Q: What does HSE give for gamma-Mg$_2$SiO$_4$ (-3.6% biaxial (001) strain at constant perpendicular cell length)?
A: The computed band gap is 7.74 eV.
In the lab, unstrained Mg2SiO4 (forsterite, Pnma) shows a band gap of 8.7 eV (300 K, normal-incidence specular reflectance).

Task: estimate the HSE06@PBE result for cubic Cs$_2$TeI$_6$ in Fm$\bar{3}$m, no. 225.
Answer: computed band gap 1.95 eV
As measured, Cs2TeI6 (Fm-3m) has an optical gap of 1.59 eV (UV-vis reflectance).

Q: What does r2SCAN+D3(BJ)-ATM give for trigonal TiAgKF$_6$ in P312, no. 149?
A: The volume is 16.8 Å³ per atom.

Task: estimate the DFT-LDA result for tetragonal Au$_2$VNb$_2$ in I4/mmm, no. 139.
Answer: formation energy -0.14 eV per atom

Task: estimate the HSEsol+SOC result for orthorhombic VMo$_2$ZrSi$_4$ in Pmm2, no. 25.
Answer: computed band gap 0.00 eV

Task: estimate the v2-sregTM result for cubic InFe$_2$Sc in Fm$\bar{3}$m, no. 225.
Answer: density of states within about 0.2 eV of the Fermi level 1.514 states/eV per atom, mean Fermi velocity 1.892 10⁵ m/s, spin polarisation near the Fermi level -66.12 % and largest spin moment on one atom 2.226 μB

Q: What does GGA-PBEsol give for tetragonal AlB$_4$N$_5$ in I$\bar{4}$m2, no. 119 (5 GPa)?
A: The lowest optical phonon at the zone centre (negative if imaginary) is 242.7 cm⁻¹, the mean lattice thermal conductivity at 300 K is 263.5 W/(m K), the lattice thermal conductivity across the c axis at 300 K is 324.2 W/(m K) and the mean lattice thermal conductivity at 300 K with a single isotope of each element is 306.1 W/(m K).

Q: What does r²SCAN give for tetragonal Al$_3$NiRh$_2$ in P4/mmm, no. 123?
A: The volume is 12.7 Å³ per atom.

Task: estimate the GGA-PBEsol result for trigonal In$_3$Al$_3$P$_5$Bi in P3m1, no. 156.
Answer: formation energy -0.23 eV per atom

Q: What does OFR2 give for vacancy-ordered double perovskite Cs$_2$TeCl$_6$?
A: The computed smallest direct gap is 2.768 eV.

Q: What does PET-MAD-S 1.6 (machine-learned potential) give for chalcopyrite BeSiN2 in I-42d?
A: The mean lattice thermal conductivity at 300 K is 159.8 W/(m K), the lattice thermal conductivity across the c axis at 300 K is 152.2 W/(m K), the lattice thermal conductivity along the c axis at 300 K is 174.9 W/(m K) and the mean lattice thermal conductivity at 300 K with a single isotope of each element is 166.6 W/(m K).

Q: What does r²SCAN give for Cu$_2$CdPbS$_2$Se$_2$ in Fmm2?
A: The lowest optical phonon at the zone centre (negative if imaginary) is 53.52 cm⁻¹.